{"compound": "PrNi2Sn2", "space_group": "I4/mmm", "system": "(103) surface, no spin", "method": "r2SCAN+rVV10", "work function [eV]": 4.2}
{"compound": "Nb", "space_group": "Im-3m", "system": "(211) slab", "method": "r2SCAN meta-GGA", "work function [eV]": 3.8, "measured": "work function 4.45 eV ((211) face)"}
{"compound": "Zr5N2", "space_group": "C2/c", "system": "(201) surface", "method": "r2SCAN meta-GGA", "work function [eV]": 2.9}
{"compound": "Hf2O", "space_group": "Pnnm", "system": "(120) surface", "method": "r2SCAN meta-GGA", "work function [eV]": 3.8}